{"formula": "CdHg4S4Se", "sg": "R3m", "xc": "PET-OMAD-S (machine-learned potential)", "E_f [eV per atom]": -0.3}
{"formula": "LiTiRuP", "sg": "F-43m", "xc": "optPBE-vdW", "bulk modulus B [GPa]": 158}
{"formula": "CdHg2Zn2Se5", "sg": "R3m", "case": "(0001) in-plane biaxial strain of +2.4%", "xc": "HISS+SOC", "computed Eg (direct) [eV]": 1.022, "E(ε) − E(0) [meV atom⁻¹]": 9.452, "mean biaxial stress (tension positive) [GPa]": 2.377}
{"formula": "CsCa2TaO5", "sg": "Immm", "xc": "DFT-LDA", "effective mass of electrons [m_0]": 0.88}
{"formula": "SnCdSeTe", "sg": "Pmn2_1", "xc": "rVV10", "min. optical phonon freq. at Γ (imag. as negative) [cm-1]": 15.31}
{"formula": "LiScTe2", "sg": "P-3m1", "xc": "HSE06 hybrid DFT", "remark": "doubtful: it includes the strain energy of another functional's geometry", "E_f [eV per atom]": -1.4}
{"formula": "Ti3Mo2", "sg": "R-3m", "xc": "HISS", "remark": "without LO-TO splitting", "highest optical phonon frequency at Γ [cm-1]": 278}
{"formula": "TiMo2TaSi4", "sg": "Pmm2", "case": "under uniaxial strain of +1.5% in the [010] direction", "xc": "MS1", "density of states within about 0.2 eV of the Fermi energy [states/eV per atom]": 0.436, "E(ε) − E(0) [meV atom⁻¹]": 2.688, "uniaxial stress σ (positive in tension) [GPa]": 3.950}
{"formula": "Zr3N2", "sg": "R-3m", "case": "P = 1.5 GPa", "xc": "r2SCAN meta-GGA", "volumetric strain [%]": -0.773}
{"formula": "Li2PbF6", "sg": "P-31m", "xc": "PET-MAD-S 1.6 (machine-learned potential)", "elastic modulus C44 [GPa]": 48.25, "Poisson's ratio (Hill)": 0.250, "longitudinal wave velocity of the polycrystalline aggregate [km s⁻¹]": 4.476, "polycrystalline transverse sound velocity [km s⁻¹]": 2.584, "Debye temperature from elastic constants [K]": 380.7}
{"formula": "W2GeSi3", "sg": "P4mm", "xc": "r²SCAN+SOC", "density of states within about 0.2 eV of the Fermi energy [states/eV per atom]": 0.086}
{"formula": "TaTi2AlB", "sg": "P4/mmm", "xc": "DFT (PBEsol)", "density of states within about 0.2 eV of the Fermi energy [states/eV per atom]": 0.580, "Hill shear modulus [GPa]": 96.68, "Young's modulus (Voigt–Reuss–Hill average) [GPa]": 240.6, "elastic modulus C11 [GPa]": 328.5, "elastic modulus C12 [GPa]": 51.78, "elastic modulus C13 [GPa]": 68.57}
{"formula": "Ba2AlGa3Se8", "sg": "Pm", "xc": "PET-OMat-S (machine-learned potential)", "Hill shear modulus [GPa]": 13.82, "Young's modulus (Voigt–Reuss–Hill average) [GPa]": 35.06, "highest Γ-point phonon frequency of the simulation cell [cm-1]": 372.3, "enthalpy of mixing ΔH_mix from the Cccm end members BaGa2Se4 and BaAl2Se4 [meV atom⁻¹]": 0.707, "Poisson's ratio (Hill)": 0.268, "longitudinal wave velocity of the polycrystalline aggregate [km s⁻¹]": 3.127}
{"formula": "V4Mo3W", "sg": "Fmmm", "xc": "RPA@r²SCAN", "enthalpy of mixing ΔH_mix from the Cmmm end members VMo and VW [meV atom⁻¹]": 1.056}
{"formula": "In3GaSe2S2", "sg": "Cm", "case": "P = 3 GPa", "xc": "PET-OMAD-S+D3(BJ) (machine-learned potential)", "remark": "without LO-TO splitting", "highest optical phonon frequency at Γ [cm-1]": 300}
{"formula": "RhNi3", "sg": "I4/mmm", "xc": "PET-OMat-S (machine-learned potential)", "elastic modulus C44 [GPa]": 126.8, "Poisson's ratio (Hill)": 0.302, "longitudinal wave velocity of the polycrystalline aggregate [km s⁻¹]": 5.706, "polycrystalline transverse sound velocity [km s⁻¹]": 3.038, "Debye temperature from elastic constants [K]": 444.7}
{"formula": "SrMnGe", "sg": "P4/nmm", "case": "under uniaxial strain of +1% in the [001] direction", "xc": "DFT (PBEsol)", "net magnetic moment μ [μB per atom]": 0.7}
{"formula": "NbVAu2", "sg": "P4/mmm", "xc": "PBEsol+DMFT", "largest long-lived d-shell local moment in the paramagnetic state [μB]": 0.867, "largest instantaneous d-electron local moment [μB]": 2.114, "ratio of the quasiparticle effective mass to the band mass": 1.514}
{"formula": "Na2Al2OSe3", "sg": "C2", "xc": "r2SCAN meta-GGA", "min. optical phonon freq. at Γ (imag. as negative) [cm-1]": 63.29, "mean high-frequency relative permittivity": 4.059, "long-wavelength refractive index n∞ averaged over polarisation directions": 2.015}
{"formula": "K2LiAs", "sg": "R3m", "xc": "PET-OMat-S (machine-learned potential)", "remark": "doubtful: it relaxed to a cell whose proportions differ from the given one's by over 8%", "atomic volume [A^3/atom]": 33}
{"formula": "SrCdWMoO8", "sg": "I-4", "xc": "HSE06+BSE", "binding energy Eb of the lowest-energy direct exciton [eV]": 0.751, "index of refraction at 589 nm (excitons included)": 2.112}
{"formula": "cubic BaZrO3", "sg": "Pm-3m", "case": "under uniaxial strain of -1% in the [001] direction", "xc": "QSGW", "computed E_gap [eV]": 5.6, "measured": "unstrained BaZrO3 (perovskite, Pm-3m): band gap = 5.0 eV (powder, optical spectroscopy)"}
{"formula": "Mg3BN3", "sg": "P4/mmm", "case": "-1.5% biaxial strain in the (001) plane", "xc": "TPSS", "computed E_gap [eV]": 0.3}
{"formula": "In2Al2P3Sb", "sg": "Cm", "xc": "r²SCAN+D3(BJ)-ATM", "E_f [eV per atom]": -0.4}
{"formula": "c-Hf3N4", "case": "under uniaxial strain of +3% in the [110] direction", "xc": "DFT-LDA", "computed Eg (direct) [eV]": 0.907, "measured": "unstrained Hf3N4 (cubic Th3P4 type, I-43d): band gap = 1.8 eV (nearly direct; spectroscopy combined with theory, soft X-ray spectroscopy)"}
{"formula": "NbNi2Sn", "sg": "Fm-3m", "xc": "r2SCAN meta-GGA", "density of states within about 0.2 eV of the Fermi energy [states/eV per atom]": 0.510, "average Fermi velocity [10⁵ m/s]": 4.175}
{"formula": "NaLaTe2", "sg": "R-3m", "xc": "SCAN+rVV10", "atomic volume [A^3/atom]": 34}
{"formula": "Sr2Mg2SiGe", "sg": "P4mm", "xc": "MACE-MPA-0 (machine-learned potential)", "min. optical phonon freq. at Γ (imag. as negative) [cm-1]": 83.49}
{"formula": "WMoPt2", "sg": "Pmm2", "xc": "r2SCAN meta-GGA", "volumetric mass density [g/cm^3]": 18.31, "average nearest-neighbor distance ⟨dNN⟩ [angstrom]": 2.733, "lattice parameter a [angstrom]": 2.733, "b [angstrom]": 4.481, "unit-cell edge length c [angstrom]": 4.960, "mean Pt-site bond distance (CN = 11) [angstrom]": 2.776}
{"formula": "MgSiN2", "sg": "I-42d", "case": "in the unit cell of CdSiN2", "xc": "DFT (PBEsol)", "min. optical phonon freq. at Γ (imag. as negative) [cm-1]": 246.5, "mean high-frequency relative permittivity": 4.714, "long-wavelength refractive index n∞ averaged over polarisation directions": 2.171, "birefringence (ne − no)": 0.067}
{"formula": "VIrSi", "sg": "F-43m", "xc": "PET-OMat-S (machine-learned potential)", "Hill shear modulus [GPa]": 72.96, "Young's modulus (Voigt–Reuss–Hill average) [GPa]": 192.4, "elastic modulus C11 [GPa]": 244.2, "elastic modulus C12 [GPa]": 142.6, "elastic modulus C44 [GPa]": 92.96, "Poisson's ratio (Hill)": 0.318}
{"formula": "AgGaTe2", "sg": "I-42d", "case": "-2.25% uniaxial strain along [110]", "xc": "optB88-vdW", "remark": "doubtful: the pseudopotential, basis or grid may have caused an error", "min. optical phonon freq. at Γ (imag. as negative) [cm-1]": 17.36}